Computed values

We ran r2SCAN meta-GGA on Zr3NbAl2C2 [P3m1] and found that its electronic DOS in a window of about ±0.4 eV centered on the Fermi energy is 0.358 states/eV per atom. We ran BEEF-vdW on Mg substituting for Zn (MgZn) in ZnCo$_{2}$Zr [#123] (on 1 of 8 sublattice sites) and found that its electronic DOS in a window of about ±0.4 eV centered on the Fermi energy is 0.359 states/eV per atom. We ran r²SCAN+SOC on P substituting for C (next to 4 Si) in Ge3Si11C2 [P1] (1 in 4) and found that its electronic DOS in a window of about ±0.4 eV centered on the Fermi energy is 0.122 states/eV per atom. When Pt$_{2}$Ca [#194] is calculated with HSE06 hybrid DFT, the electronic DOS in a window of about ±0.4 eV centered on the Fermi energy is 0.374 states/eV per atom. Measurements on FeLaO3 (orthorhombic perovskite, Pnma) find an ordered moment of 4.6 μB (for Fe). We ran HSE06 hybrid DFT on rhombohedral FeLaO$_{3}$ and found that its electronic DOS in a window of about ±0.4 eV centered on the Fermi energy is 0.000 states/eV per atom and its largest atomic spin magnetic moment is 4.189 Bohr magnetons. We ran r²SCAN+D3(BJ)-ATM+SOC on a neutral Sc vacancy (VSc) (12-fold site) in Sc$_{8}$Te [#189] (27 atoms per supercell) and found that its electronic DOS in a window of about ±0.4 eV centered on the Fermi energy is 1.114 states/eV per atom. We ran r2SCAN meta-GGA on Re substituting for Al (Re$_{Al}$) (site 2 of 2) in D022 Al$_{3}$V (on 1 of 27 sublattice sites) and found that its electronic DOS in a window of about ±0.4 eV centered on the Fermi energy is 0.411 states/eV per atom. When Sc substituting for W (ScW) in β-WP$_{2}$ (on 1 of 12 sublattice sites) is calculated with DFT (PBEsol), the electronic DOS in a window of about ±0.4 eV centered on the Fermi energy is 0.223 states/eV per atom.